Simulation summary

1. interstitial H in amorphous Ga-Zn oxide (Ga:Zn = 2:1), 168-atom sample no. 4, Fermi level at the conduction band minimum, against ½H2: HISS (remark: a learned potential made the glass; not checked against measurements; includes a lasting rearrangement of the glass) E_form at the most stable site (OH beside 2 trapped e⁻, q = -1) -0.21 eV
2. gaseous AsOI, name: iodooxoarsenic: binary-encounter-Bethe (BEB) theory on Hartree-Fock orbitals with an ωB97M-V threshold (remark: not checked against measurements) total electron-impact ionization cross section at 70 eV 9.58 Å², total electron-impact ionization cross section at 100 eV 9.05 Å², total electron-impact ionization cross section at 200 eV 6.90 Å², total electron-impact ionization cross section at 500 eV 3.93 Å², total electron-impact ionization cross section at 1000 eV 2.35 Å²
3. polar orthorhombic (Pca21) ZrO2 with Nb on 3.12% of the cation sites and N on 1.56% of the anion sites, stress-free, one quasi-random Zr31NbO63N cell, uniform polarization reversal with the polar and spacer layers swapping roles: r²SCAN (remark: not checked against measurements; another path to the same state is lower) polarization switching barrier 73.2 meV per formula unit
4. amorphous phase of In-Ga-Zn-O with 4:2:3 cation stoichiometry, O atom (neighbours Zn at 2.01 Å (which has 4 O), In at 2.12 Å (5 O), In at 2.21 Å (6 O), In at 2.33 Å (6 O)), pristine structure from quench run 1, 1 eV line broadening, absolute energy scale set by the measured peak of ZnO: LAK with a full core hole on r2SCAN geometries (remark: not checked against measurements; a learned potential made the glass) oxygen K-edge photoabsorption cross section at peak 1 of 2 1.15 Mb, O K-edge XANES peak height (absolute cross section, 2nd of 2 peaks) 0.84 Mb
5. B19 WIr (space group Pmma), lattice parameters b < a < c: r²SCAN unit cell dimension a 4.457 Å, cell length b 2.767 Å, unit cell dimension c 4.827 Å [lab value: a = 4.452, b = 2.76, c = 4.811 Å (diffraction, on the paper's own axes)]
6. amorphous phase of In-Ga-Zn-O with 1:4:1 cation stoichiometry, O atom (bonded to 3 Ga; 2.35 Å from the defect) at interstitial H (charge -1; as a hydroxyl; nearest metals Ga at 2.4 Å, Ga at 2.5 Å, Ga at 2.9 Å, In at 3.1 Å and Ga at 3.3 Å): LAK on r2SCAN geometries (remark: such values missed their lab check; a learned potential made the glass; metals trap two of the electrons, and in HSE06 such forms are almost never as stable as charge +1) C_Q(¹⁷O) 4.22 MHz
7. sapphire (Al2O3), H-Ge pair (H_i–Ge_Al), charge -1, spin 1/2, about C3 symmetry, nucleus: Ge with 1 H at 1.48 Å and 3 O at 1.95 Å, part of the defect and with the most spin: r2SCAN on HSE06 geometries (remark: the isotropic part lacks core polarization) isotropic component of the germanium-73 hyperfine tensor -1149 MHz, ⁷³Ge dipolar hyperfine constant T (A∥ = a_iso + 2T) -16.7 MHz
8. the gas-phase reaction ZnMeEt → ZnHMe + C2H4: transition-state theory on ωB97M(2)//PBE0-D3(BJ) (remark: not checked against measurements) log10(k∞/s⁻¹) at 200 °C -8.8, log10(k∞/s⁻¹) at 300 °C -5.0, log10(k∞/s⁻¹) at 400 °C -2.3
9. SiO2(101) (α-cristobalite, 4.9 F/nm²), etch step (*O)SiF3 + HF(g) → *OH + SiF4(g) (HF breaking the last Si-O back bond; once the site has reacted with 2 HF), 1.63 nm² surface cell: transition-state theory on HSE06-D3(BJ)//r2SCAN+rVV10 (remark: r2SCAN+rVV10 missed its lab check on barriers) log10 of the reaction rate per free site in s⁻¹ from the gas phase at 1 Torr and 25 °C -13.7, log10 of the reaction rate per free site in s⁻¹ from the gas phase at 1 Torr and 250 °C -6.9, log10 of the reaction rate per free site in s⁻¹ from the gas phase at 1 Torr and 600 °C -3.2, log10 of the rate constant in s⁻¹ for reaction from the adsorbed state at 25 °C -8.5, log10 of the rate constant in s⁻¹ for reaction from the adsorbed state at 250 °C 0.2, log10 of the rate constant in s⁻¹ for reaction from the adsorbed state at 600 °C 4.8
10. Si, C-Te pair (C_i–Te_Si), charge +2, C1 symmetry, local vibrational mode: the 5th highest of 5, mostly of atoms other than the defect's C: r²SCAN harmonic isotopic shift Δν relative to ¹²C on ¹³C labeling of the defect's C atom -0.7 cm^-1
11. clean (110)-oriented RuAl surface, Cl atom (bonded to Al, and to Ru of the surface) of intact adsorbed AlMe2Cl, adsorbate coverage of 1.00 per nm²: RPBE ΔSCF on r2SCAN+rVV10 geometries (remark: not checked against measurements; at best metastable, as a reacted form is lower) core-level Cl 2p3/2 binding-energy shift (relative to Cl bonded to Al in gaseous AlMe2Cl, after adding the adsorbate-free surface's work function) -1.93 eV
12. amorphous In-Ga oxide (In:Ga = 1:5), O atom (bonded to 4 Ga; 2.31 Å from the defect) at interstitial H (charge -1; as H on metal; nearest metals Ga at 1.7 Å, Ga at 1.8 Å, Ga at 2.3 Å, Ga at 2.8 Å and In at 3.3 Å): r²SCAN (remark: not checked against measurements; a learned potential made the glass; usually not the lowest form at this charge; without the cell's charged background, about 0.2 eV higher per unit of positive charge; with the core hole its sign may differ) initial-state contribution to the O 1s binding energy shift from the average over O atoms in the defect-free film -0.34 eV, initial-state ΔBE(O 1s) vs. the same atom without the defect -0.06 eV
13. amorphous phase of In-Ga-Zn-O with 2:1:3 cation stoichiometry, O atom (bonded to 1 In and 3 Zn; 3.58 Å from the defect) at an O vacancy holding one H (charge +1; as H on metal; the missing O was bonded to 2 In, 1 Ga and 1 Zn; nearest metals In at 2.1 Å, In at 2.3 Å, Ga at 2.3 Å, Zn at 3.0 Å and Zn at 3.4 Å): HSE06 on r2SCAN geometries (remark: such values missed their lab check; a learned potential made the glass) C_Q(¹⁷O) -1.88 MHz
14. Sc-doped rocksalt AlN with 45.8% of the cation sites substituted, fully relaxed Al26Sc22N48 supercell, one special quasi-random structure: GGA-PBEsol (remark: the same calculation in HSE06 missed its lab check) calculated electronic band gap (counting any defect levels) 0.86 eV
15. dangling bond on an As atom bonded to one Al, one Ga and one In, near the interface of Al2O3 with As-terminated In0.5Ga0.5As(001), 1.1 Å into the In0.5Ga0.5As from interface 1, the upper As-terminated (001) face of In0.5Ga0.5As against Al2O3, total charge 0, reaction: among the atoms of As• + HF, a step that breaks F-H and forms As-H: r2SCAN + harmonic transition-state theory (remark: one path at one site in one model; a more direct path may be much lower; only H's modes are counted, with one too many at the saddle; no tunnelling; not checked against measurements) reverse H/D kinetic isotope effect at 125 °C 1.6, reverse H/D kinetic isotope effect at 400 °C 1.3
16. the aqueous conversion of [Zr(CO3)(OH)2(H2O)3] (pentagonal bipyramidal, singlet, ligand bound by 2 O) to [Zr(HCO3)(OH)3(H2O)2] (octahedral, singlet, ligand bound by 1 O, protonated at O), balanced by liquid water; ligand, in any protonation state: carbonate: r2SCAN-D4/SMD//B3LYP-D4 with no outer waters (remark: not checked against measurements) ΔG°(25 °C) 3.3 kJ/mol